Simulation summary

formula	symmetry	system	method	remark	result	experiment
Hg2Cd2Se3Te	No. 6	(100) biaxial strain, ε = -1.5%	Stillinger-Weber (force field)	-	atomic volume 29 Å3/atom	-
CuRhO2	P63/mmc	-	DFT-r2SCAN	-	computed VBM–CBM gap 1.0 eV	CuRhO2 (R-3m): optical gap 1.9 eV (roughly, at an unstated temperature, by diffuse reflectance, on a powder)
Ca2Pd2Si	No. 71	at the lattice parameters of La2Pd2Si	DFT-HSE06	doubtful	density of states N(E) averaged over approximately E_F ± 0.2 eV 0.416 states/eV per atom	-
Sn7S2Se2Te3	R-3m	on the lattice of Pb7S2Se2Te3	DFT-r2SCAN	-	mean nearest-neighbour distance 3.100 angstrom; Sn-site bond length averaged over the 6 nearest neighbours 3.137 angstrom	-
AgCu2Al2	P3m1	-	DFT (LDA)	-	formation energy from the elements -0.1 eV per atom	-
SrAu2GaSn	No. 44	-	r²SCAN-L	-	computed VBM–CBM gap 0.0 eV	-
La5Nb2O12	C2/m	-	DFT-PBEsol	-	formation energy from the elements -3.3 eV per atom	-
Cd4SeS2Te	No. 8	-	DFT-PBEsol	-	ω_max(Γ) of the simulation cell 260.9 cm-1	-
Cs2KSbF6	No. 225	-	DFT-r2SCAN	-	computed VBM–CBM gap 4.5 eV	-
β-selenious anhydride	-	(001) biaxial strain, ε = +1.6%	rVV10	-	computed VBM–CBM gap 3.2 eV	-
β-zirconium(IV) molybdate	-	uniaxial strain ε = -2.25% along [001]	DFT-PBEsol	-	static ε_r 13	-
Sn2S3	P-3m1	on the lattice of Sn2Se3	DFT (LDA)	without LO-TO splitting	ω_max(Γ) 253 cm-1	-
VTaGe4	No. 12	-	DFT-r2SCAN	-	lowest zone-center optical phonon frequency (negative if imaginary) 131.8 cm-1	-
LuAgSSe	No. 166	(11-20) biaxial strain, ε = -1.5%	DFT-PBEsol	without LO-TO splitting	ω_max(Γ) 301 cm-1	-
zinc-blende boron monophosphide	-	ε_biax = -3.6% in the (111) plane, all other strains zero	DD-RSH-CAM	-	computed VBM–CBM gap 1.6 eV	unstrained BP (F-43m): band gap 2.0 eV (300 K)
Ga2Al3	No. 166	-	DFT-PBEsol	-	formation energy from the elements 0.0 eV per atom	-